Formula; Space group; Case; Functional; V/N [Å³/atom]; lab value
C22H24S2; P-1; at 1 GPa; r²SCAN+D3(BJ); 8; C22H24S2 (P-1) at ambient pressure: volume 9.79 Å³/atom (300 K, diffraction)
P2Se3; P-3m1; -; HSE06+D3(BJ); 20; -
LaMnAl₆; P4/mmm; ferromagnetic configuration; DFT-LDA; 18; -
Zn₄SeSTe₂; Fmm2; -; DFT (r2SCAN); 25; -
CrFe₃; R3̄m; -; MEAM (force field); 12; -
Cu4SnSb; P4mm; -; hybrid DFT (HSE06); 16; -
NdAlSi₂; P3̄m1; -; hybrid DFT (HSE06); 21; -
Pt₂Pd₂Ni₅; C2/m; -; DFT (PBEsol); 12; -
C₈H₂₆Al₂N₄; P1̄; under 3 GPa; HSE06+D3; 7; -
In₅C₃N; P6₃mc; biaxially strained by -1.5% in the (101̄0) plane; DFT (PBEsol); 16; -
21H-SiC; P3m1; -1% biaxial strain in the (0001) plane; r²SCAN+D3(BJ); 10; unstrained SiC (24-layer polytype, R3m): volume 10.37 Å³/atom (diffraction)
Y4HfGe3O14; R-3m; -; SevenNet-0+D3(BJ) (machine-learned potential); 12; -